| crystal | space group | system | functional | remark | result | observed |
|---|---|---|---|---|---|---|
| Al2TeO6 | P42/mnm | start: HSE06 | G0W0 from HSE06 with spin-orbit coupling | - | calculated band gap 5.74 eV | - |
| UAl3 | Pm-3m | - | DFT (r2SCAN) | - | mean energy of a set of vacancies 2.18 eV | - |
| (010) CoAu₄Al₄ surface | Cmmm, No. 65 | spin-restricted | DFT (r2SCAN) | - | surface energy 0.99 J/m² | - |
| SrNiO₂ | Pmmm, No. 47 | - | r2SCAN+U | - | largest atomic moment 1.57 μB; magnetisation 0.00 T; lead of parallel spins over the best other order -129 meV per magnetic atom | - |
| Ni₂SnBr₆ | P3̄1c, No. 163 | - | r2SCAN+rVV10 | - | mean surface energy of the equilibrium shape 0.24 J/m²; share of the equilibrium shape on its main form of face 55 %; flatness of the equilibrium shape 1; elongation of the equilibrium shape 1.66; sphericity of the equilibrium shape 0.90; formation energy of a 5 nm particle -0.604 eV per atom | - |
| Pr₂PdSn₆ | Cmmm, No. 65 | - | DFT (r2SCAN) | 4f moments left out | net magnetic moment 0.00 μB per atom | - |
| Cs4Rb2MgV2PoO8 | P-3m1 | N on O's site | the study of a defect (r2SCAN, against HSE06's band edges, with one trapped carrier's self-interaction removed) | - | defect's formation energy in mid-gap, under the growth that favours it 1.27 eV | - |
| cubic Ag₂O | Pn3̄m, No. 224 | - | DFT (r2SCAN) | - | formation energy -0.15 eV per atom | formation enthalpy -31 kJ/mol, or -0.107 eV/atom (298 K, Kubaschewski thermochemical tables) |
| YBiAlRhO6 | P-1 | interstitial Na | the study of a defect (r2SCAN, against HSE06's band edges) | - | defect's formation energy in mid-gap, under the growth that favours it 4.88 eV; mid-gap cost of interstitial Na from its element 2.57 eV | - |
| GaAl₂CrVSiO₁₂ | P1̄, No. 2 | - | hybrid DFT (HSE06) | - | calculated band gap 2.57 eV | - |
| Ag₄₅Bi₃₀As₂ | P1̄, No. 2 | - | r2SCAN+rVV10 | - | density 10.12 g/cm³; energy above competing phases 36 meV/atom; cohesive energy 2.89 eV/atom; states at Fermi level 0.23 per eV per atom | - |
| CaCN₂ | R3̄m, No. 166 | - | r2SCAN+U, at the ground state's structure | - | estimated depth of Ce³⁺'s 5d level below the conduction band 1.05 eV | - |